compound	space group	system	method	remark	me* [m_0]	lab value
tetragonal Pb₂MgS₃	I4/mmm	-	EV93	-	0.32	-
CsInBr3	R-3	-	LDA	-	0.23	-
CsNa2AsSe4	I-42m	-	AK13	-	1.44	-
C5N4	R3c	+2.25% shear strain between [1-100] and [11-20]	mBJ	-	4.28	-
MgCdZn2O4	R3m	+3% biaxial strain in the (11-20) plane	LDA	-	0.14	-
triclinic YSO	P1	-	r2SCAN	-	0.95	-
trigonal CsKNaSb	P3̄m1	-	LDA	-	0.14	-
rhombohedral ordered Hf₀.₇₅Zr₀.₂₅S₂	R3̄m	+3.6% strain along [11̄00], no Poisson relaxation	HSE06+D3	-	0.52	-
monoclinic C₄H₅ClN₂O₄	P2₁/c	under an applied pressure of 1.5 GPa	HSE06+D3	doubtful: the result may have an error that comes from the set-up or the analysis	3.87	-
wurtzite InP	P6₃mc	[0001]–[11̄00] shear strain: +2.25%	vdW-DF-cx	-	0.04	InP (P63mc): electron mass 0.078 m_e (nanostructure, along c, magneto-photoluminescence up to 29 T)
trigonal Cd₃Zn₃S₂Se₄	P3m1	-	N12	-	0.11	-
SrMg3PbN4	Cm	-3% uniaxial strain along [001]	PBEsol	-	0.10	-